First-principles data

Q: What does DFT (r2SCAN) give for ordered LaSbTe0.5Se0.5 (P21/m) (at 3 gigapascals)?
A: The mean atomic volume is 28.7 Å³ per atom.

Task: estimate the DFT-PBE result for niobia (Pbam) ((010) biaxial strain, ε = +0.75%).
Answer: mean atomic volume 17.9 Å³ per atom
Experimentally, unstrained Nb2O5 (C2/c) has a volume of 11.91 Å³/atom (diffraction).

Q: What does DFT-PBE give for ordered Hf0.5Ti0.5O2 (Pmn21)?
A: The mean atomic volume is 18.9 Å³ per atom.

Task: estimate the PBE+U result for GdCo6Si6 (P6/mmm).
Answer: mean atomic volume 12.5 Å³ per atom